Compound	Symmetry	System	measured	Method	Remark	Result
trigonal Be3Mg3Se4Te2	P3m1, no. 156	-	-	r2SCANh	-	average volume per atom 23.6 Å³/atom
Nb2Ti2CN2	Imm2	on the lattice of Nb2Mo2CN2	-	r²SCAN	-	mean NN distance 2.071 angstrom; average distance from the Ti site to its first coordination shell 2.137 angstrom
trigonal copper germanium telluride	P31m, no. 157	-	-	GGA-PBEsol	without LO-TO splitting	highest-frequency Γ mode without LO–TO splitting 210 cm-1
hexagonal Ta5Sc	P-62m, no. 189	-	-	r²SCAN	-	electronic DOS in a window of about ±0.2 eV centered on the Fermi energy 1.085 states/eV per atom; polarization-averaged intraband plasma energy 3.263 eV; bare in-plane plasma frequency ω_p,ab 2.540 eV; ω_p ∥ c 4.362 eV; (ρλ)_avg over directions 14.69 10⁻¹⁶ Ω m²; basal-plane ρλ 22.36 10⁻¹⁶ Ω m²
trigonal BaSbBiO6	P312, no. 149	-	-	r²SCAN	without LO-TO splitting	highest-frequency Γ mode without LO–TO splitting 639 cm-1
tetragonal CdRb2F2I2	I4/mmm, no. 139	(001)-plane biaxial strain: -1.5%	-	r²SCAN	-	lowest q = 0 optical phonon frequency ν_opt (minus sign if imaginary) 40.85 cm-1; mean high-frequency relative permittivity 3.146; long-wavelength refractive index n_∞ averaged over polarisation directions 1.774; refractive index difference n_e − n_o 0.138
rocksalt beryllium telluride	-	-	-	PET-OMAD-S (machine-learned potential)	-	formation energy per atom 0.08 eV/atom
Li2ZnSnSe2Te2	C2	-	-	GGA-PBEsol	-	polycrystalline transverse sound velocity 1.669 km s⁻¹; elastic Debye temperature θ_D 185.9 K
cubic AlPtCuTi	F-43m, no. 216	-	-	GGA-PBEsol	-	bulk modulus K 180 GPa
hexagonal PtTiGe	P6_3mc, no. 186	-	PtTiGe (Pnma): resistivity = 1085 μΩ cm (polycrystal, 300 K, four-probe)	GGA-PBEsol	-	intrinsic resistivity at 300 K 58.0 uOhm cm
orthorhombic AuHSe	Aem2, no. 39	-	-	rVV10	-	computed band gap E_g 0.99 eV
monoclinic Rb2TeBr3Cl3	Cm, no. 8	-	-	PBEsol+D3(BJ)	-	computed E_g^dir 2.173 eV
Pb4Zn2Se3Te3	Cm	-	-	HSE	-	computed E_g^dir 0.895 eV
cubic GaNiAs	F-43m, no. 216	-	-	HSE	-	electronic DOS in a window of about ±0.2 eV centered on the Fermi energy 0.248 states/eV per atom; ⟨v_F⟩ 8.196 10⁵ m/s
hexagonal AgTi4C2Sb	P-6m2, no. 187	-	-	vdW-DF-cx	-	computed band gap E_g 0.00 eV
orthorhombic Al5AsSb4	Imm2, no. 44	-	-	PET-OMAD-S+D3(BJ) (machine-learned potential)	-	lowest q = 0 optical phonon frequency ν_opt (minus sign if imaginary) 50.68 cm-1; Tr(κ_L)/3 at room temperature 22.83 W/mK; orientation-averaged phonon thermal conductivity at room temperature for isotopically pure material 23.12 W/mK